Computed values

HSE06@PBE run on ordered GaAs₀.₅P₀.₅ in P3m1 finished: calculated largest spacing between adjacent energy levels near the Fermi level = 1.738 eV, calculated HOMO-LUMO energy gap ΔEHL = 1.738 eV [expt.: GaAs0.5P0.5 (alloy, F-43m): band gap = 2.05 eV]
HSEsol run on C₇Ge in P4̄3m finished: calculated largest spacing between adjacent energy levels near the Fermi level = 3.376 eV, calculated HOMO-LUMO energy gap ΔEHL = 3.376 eV
HSEsol run on C₃Si₂Sn in Imm2 finished: calculated largest spacing between adjacent energy levels near the Fermi level = 1.810 eV, calculated HOMO-LUMO energy gap ΔEHL = 1.810 eV
HSE06@PBE run on C₃Si₂ in I4̄m2 finished: calculated largest spacing between adjacent energy levels near the Fermi level = 2.099 eV, calculated HOMO-LUMO energy gap ΔEHL = 2.099 eV
PBE0@PBE run on CdS₃SeZn₃ in P3m1, Mg_{Zn} (next to 4 S), ε_biaxial = +3%, strain plane (0001) in the ordered-cell basis, doping level 1/12 finished: calculated largest spacing between adjacent energy levels near the Fermi level = 3.239 eV, calculated HOMO-LUMO energy gap ΔEHL = 3.239 eV
DFT (LDA) run on AlGaIn₂N₄ in I4̄, Hg_{Ga}, 1 out of 4 (remark: doubtful) finished: calculated largest spacing between adjacent energy levels near the Fermi level = 0.538 eV
DFT (PBEsol) run on PbTi3O8 in Cmmm finished: calculated largest spacing between adjacent energy levels near the Fermi level = 0.979 eV, calculated HOMO-LUMO energy gap ΔEHL = 0.979 eV
PBE+D3 run on AlAs₃GaIn in Imm2, v_{Ga}×, 30 atoms per supercell finished: calculated largest spacing between adjacent energy levels near the Fermi level = 0.670 eV, calculated HOMO-LUMO energy gap ΔEHL = 0.000 eV
AM05 run on MgO₄Se in Cmcm, S_{Se}, 1 out of 6 finished: calculated largest spacing between adjacent energy levels near the Fermi level = 2.950 eV, calculated HOMO-LUMO energy gap ΔEHL = 2.950 eV
PBEsol0 run on Se₂Zr in Pca2₁, Hf_{Zr}, 1 out of 8 finished: calculated largest spacing between adjacent energy levels near the Fermi level = 1.787 eV, calculated HOMO-LUMO energy gap ΔEHL = 1.787 eV [expt.: undoped Se2Zr (P-3m1): band gap = 1.18 eV]
DFT (PBEsol) run on HfSnSi2O8 in I-4m2, Al substituting for Si (site 2 of 2), 1 in 6 finished: calculated largest spacing between adjacent energy levels near the Fermi level = 2.820 eV, calculated HOMO-LUMO energy gap ΔEHL = 0.000 eV
DFT (PBE) run on AlGa₂N₄Sc in P3m1, Al_{Ga}× (site 1 of 2), 32 atoms per supercell finished: calculated largest spacing between adjacent energy levels near the Fermi level = 2.514 eV, calculated HOMO-LUMO energy gap ΔEHL = 2.514 eV